Computed values

formula	symmetry	case	functional	remark	result	expt.
Hf2TeSeS8	P-1	-	vdW-DF3-opt2	-	calculated energy band gap 0.51 eV	-
tetragonal Ta2GeSi3	No. 129	-	r2SCAN+D3(BJ)-ATM+SOC	-	formation energy -0.34 eV atom⁻¹	-
tetragonal InPd2Ti	No. 123	-	HISS	-	calculated energy band gap 0.00 eV	-
orthorhombic Zn3CdSeTeS2	No. 25	-	hybrid DFT (HSE06)	-	calculated energy band gap 1.74 eV	-
cubic Sn2Pd	No. 225	-	DFT (LDA)	-	average DOS within approximately ±0.2 eV of the Fermi level 0.377 states/eV per atom; mean carrier speed at the Fermi energy 9.717 10⁵ m/s; Voigt–Reuss–Hill shear modulus 24.06 GPa; polycrystalline Young's modulus (Hill) 66.90 GPa; elastic modulus C11 137.9 GPa; elastic modulus C12 83.26 GPa	-
KLi2F3	Immm	-1.6% biaxial strain in the (010) plane	DFT (r2SCAN)	without LO-TO splitting	highest optical phonon frequency at Γ 526 cm^-1	-
zinc-blende MgSe	F-43m	+2.4% biaxial strain in the (111) plane, other dimensions held	r2SCAN+D3(BJ)	-	lowest Γ-point phonon frequency excluding acoustic modes (imaginary reported as negative) 258.5 cm^-1; mean high-frequency relative permittivity 4.239; zero-frequency electronic refractive index (directional average) 2.059; optical anisotropy Δn (ne − no) -0.006	unstrained MgSe (phase not stated): refractive index = 2.42 (at 589 nm); unstrained MgSe (rock-salt, Fm-3m): electronic permittivity = 5.95
tetragonal Ag2SI4	No. 87	-	MACE-MPA-0 (machine-learned potential)	doubtful: it relaxed to a cell whose proportions differ from the given one's by over 8%	bulk modulus B 7 GPa	-
orthorhombic Zn2Mg3O5	No. 71	external pressure of 6 GPa	DFT-PBEsol	without LO-TO splitting	highest optical phonon frequency at Γ 603 cm^-1	-
trigonal ZnAt2	No. 164	-	r2SCAN+rVV10	-	effective mass of electrons 0.36 m_e	-
Ni3In2Se2	R-3m	-	DFT (r2SCAN)	-	cell length a 5.417 angstrom; c-axis length 14.16 angstrom; crystallographic density Dx 7.800 g cm⁻³; mean nearest-neighbor separation 2.411 angstrom; minimum first-shell distance around Se 2.267 angstrom; longest Se–X distance (X = first-shell neighbor) 2.267 angstrom	a = 5.42, c = 14.214 Å (powder XRD)
tetragonal MgCaK2P2	No. 115	-	hybrid DFT (HSE06)	-	average volume per atom 28.0 Å³ per atom	-